First-principles data

RbAgI2 (P-3m1), at 1 GPa
functional: DFT (PBE)
atomic volume: 37 A^3/atom

Cu2ThN2 (P-3), at 6 GPa
functional: DFT (r2SCAN)
atomic volume: 13 A^3/atom

BePbAs2 (R3m), uniaxial strain ε = -2.4% along [11-20]
functional: PET-OMAD-S (machine-learned potential)
atomic volume: 23 A^3/atom

pyrite-type silicon diphosphide
functional: PET-OMAD-S (machine-learned potential)
atomic volume: 15 A^3/atom
measured: volume 15.36 Å³/atom (diffraction)

AlV3O6 (R3), uniaxial strain ε = -1.2% along [0001]
functional: SevenNet-0 (machine-learned potential)
atomic volume: 10 A^3/atom

InBN2 (P3m1)
functional: PET-OMat-S (machine-learned potential)
atomic volume: 11 A^3/atom

ZrGeSi2O8 (P3), at 4 GPa
functional: DFT (r2SCAN)
atomic volume: 17 A^3/atom

cubic strontium difluoride
functional: PET-OMat-S (machine-learned potential)
atomic volume: 17 A^3/atom
measured: volume 15.54 Å³/atom (diffraction)

NbSSe (P-6m2)
functional: PBE+D3(BJ)
atomic volume: 20 A^3/atom

titanium monosilicide (TiSi) (Cmmm)
functional: PET-OMAD-S (machine-learned potential)
atomic volume: 14 A^3/atom

vanadium mononitride (VN) (Fm-3m)
functional: MACE-MPA-0 (machine-learned potential)
atomic volume: 8 A^3/atom
measured: volume 8.79 Å³/atom (diffraction)

NbWMo (Fmm2), +3.6% equibiaxial strain in (001)
functional: DFT (PBEsol)
atomic volume: 17 A^3/atom